First-principles data

| formula | space group | system | functional | remark | result | measured |
|---|---|---|---|---|---|---|
| In2Ga2PAs2Sb | Pm | - | PBEsol | - | E_form -0.17 eV atom⁻¹ | - |
| ThGaSi | I-4m2 | - | r2SCAN+D3(BJ) | - | density of states within about 0.4 eV of the Fermi energy 0.603 states/eV per atom | - |
| W₂Si₃Ge | Amm2 | neutral antisite silicon on the tungsten sublattice (next to 2 Ge and 8 Si), 36-atom supercell, elemental reference states | r2SCAN | - | formation energy E_f 5.15 eV | - |
| In4Se3S | Cm | sheet, 2 layers | LDA | doubtful | E_vac − E_CBM 4.95 eV | - |
| delta-niobium mononitride | - | - | SevenNet-l3i5 (machine-learned potential) | - | average volume per atom 11.0 Å3/atom | volume = 10.52 Å³/atom (diffraction) |
| CsBe₂BO₃F₂ | R32 | - | r2SCAN | - | cell parameter a 4.459 angstrom; lattice parameter c 21.36 angstrom | a = 4.439, c = 21.125 Å (single crystal) |
| C15 LaRu2 | Fd-3m | Pt substituting for Ru, 1 in 16 | PBE | - | energy of substitution -1.77 eV | - |
| (110) fct iron platinum surface | - | slab thickness = 9.5 Å | LDA | - | magnetic moment per atom 1.62 μ_B/atom | - |
| orthorhombic potassium niobium oxide | - | neutral potassium monovacancy, 30-atom simulation cell | PBE | doubtful | net spin magnetic moment per cell 0.210 μB; highest spin magnetic moment among all atomic sites 0.024 μB | - |
| beta-gallium(II) telluride | - | 2D slab, 4-layer | PBE+D3(BJ) | - | mean nearest-neighbour distance 2.561 angstrom; distance between the outermost atomic planes 30.13 angstrom; mean interlayer distance 8.373 angstrom | - |
| SiGe | Pnma | (001) surface, 10.3 Å film, hydrogen-capped | PBE | - | slab thickness between the outermost non-H nuclei 7.933 angstrom; minimum pair distance r_min (H atoms omitted) 2.375 angstrom | - |
| PtNiSi2 | Pm | Ge substituting for Si (next to 2 Ni, 4 Pt and 5 Si), 8.33% Ge | PBEsol | - | density of states within about 0.4 eV of the Fermi energy 0.284 states/eV per atom | - |
| vacancy-ordered double perovskite Cs2SnCl6 | Fm-3m | (111) surface, 18.6 Å film | revTPSS | - | E_vac − E_CBM 3.78 eV | - |
| Ga₄PN₃ | P4̄3m | silicon atom occupying a nitrogen lattice site, 1 in every 12 substituted | PBE | - | energy of substitution 2.25 eV | - |
| MgInAl₂Si₂ | Pmn2₁ | germanium atom occupying a silicon lattice site (next to 4 Al, 2 In and 3 Mg), 1 in every 8 substituted | LDA | - | density of states within about 0.4 eV of the Fermi energy 0.340 states/eV per atom | - |
| In₂GaB₃N₃P₃ | P31m | neutral interstitial phosphorus, 36-atom simulation cell | vdW-DF-C09 | doubtful | net spin magnetic moment per cell 0.383 μB; highest spin magnetic moment among all atomic sites 0.143 μB | - |